formula, symmetry, system, method, remark, result, observed
BaMn2ThO6, P4/mmm, "double counting: following, kelvin: 600", "PBEsol+DMFT at 600 K, paramagnetic", -, "band gap of the paramagnetic state from DMFT 0.0 eV; max. long-lived local moment mz (DMFT, PM phase) 3.8 Bohr magnetons; largest DMFT instantaneous on-site magnetic moment (z component) 3.97 Bohr magnetons", -
Cs2LiAlF6, Fm-3m, -, HSE06 hybrid DFT, -, ΔEf -3.23 eV/atom, -
inverse trirutile Cr2TeO6, -, -, r2SCAN+rVV10, -, ΔEf -1.95 eV/atom, -
Li2BaTiO4, I-42m, -, r2SCAN meta-GGA, -, ΔEf -2.87 eV/atom, -
Pt2CuAl, P4/mmm, -, r2SCAN meta-GGA, -, magnetization M 0.00 μB per atom, -
NaCrO3, C2/c, -, DFT (PBE), -, largest site-resolved magnetic moment 0.70 Bohr magnetons; μ_0M_s 0.17 T; energetic preference for ferromagnetism over the lowest-lying alternative ordering 0.0 meV per magnetic atom, -
ThOsIn, Pnma, -, r2SCAN meta-GGA, -, density ρ 13.21 g cm⁻³; energy above the lowest-energy combination of other phases -8 meV atom⁻¹; energy of cohesion 5.86 eV/atom; D(EF) 0.52 per eV per atom, -
Cs4Cu2Cd5Se8, P-42m, -, r2SCAN+rVV10, -, magnetization M 0.00 μB per atom, -
EuPb, P4/mmm, -, DFT (PBE), -, average volume per atom 31.8 Å³ per atom, volume 31.31 Å³/atom (diffraction)
Ba2Hf3O8, Cmmm, -, r2SCANh, -, ΔEf -3.68 eV/atom, -
NaBeN, Cmce, -, HSE06 hybrid DFT, -, calculated minimum direct energy gap 2.57 eV, -
GdZrReB6, Pmma, -, r2SCAN meta-GGA, -, magnetization M 0.77 μB per atom, -
Na2MnF5, P-1, -, r2SCAN+U+rVV10, the magnetic order is undecided, largest site-resolved magnetic moment 3.26 Bohr magnetons; μ_0M_s 0.46 T; energetic preference for ferromagnetism over the lowest-lying alternative ordering 0.0 meV per magnetic atom, -
Mg(BH4)2, P-4n2, -, r2SCAN+rVV10, -, calculated minimum direct energy gap 6.32 eV, -
CsMgI3, Pm-3m, -, rev-vdW-DF2, -, density ρ 4.52 g cm⁻³; energy above the lowest-energy combination of other phases 45 meV atom⁻¹, -
Cd3ZnTe2Se2, Pc, -, r2SCAN meta-GGA, -, magnetization M 0.00 μB per atom, -
LiNi2FeO4, I-4m2, -, r2SCAN+U, -, density ρ 5.69 g cm⁻³, -
Eu2GaGe3, P-3m1, -, r2SCAN meta-GGA, -, largest site-resolved magnetic moment 6.79 Bohr magnetons; μ_0M_s 0.57 T; abs(P(EF)) 34 %; energetic preference for ferromagnetism over the lowest-lying alternative ordering -14 meV per magnetic atom, -
KPt2As2, P4/nmm, -, r2SCAN meta-GGA, -, magnetization M 0.00 μB per atom, -
Cs4PtCl2, I4/mmm, -, r2SCAN+rVV10, -, average volume per atom 38.6 Å³ per atom, -
Li6RhBr8, I4/mmm, -, r2SCAN meta-GGA, -, ΔEf -1.45 eV/atom, -
FeCrO4(OH), P-1, -, r2SCAN+U, -, magnetization M 0.00 μB per atom, -
Hf2As3PS4, R3m, -, r2SCAN+rVV10, -, average volume per atom 23.6 Å³ per atom, -
Ba2TlO, I4/mcm, -, DFT (PBE), -, density ρ 5.67 g cm⁻³; energy above the lowest-energy combination of other phases -2 meV atom⁻¹; energy of cohesion 3.70 eV/atom; D(EF) 0.57 per eV per atom, -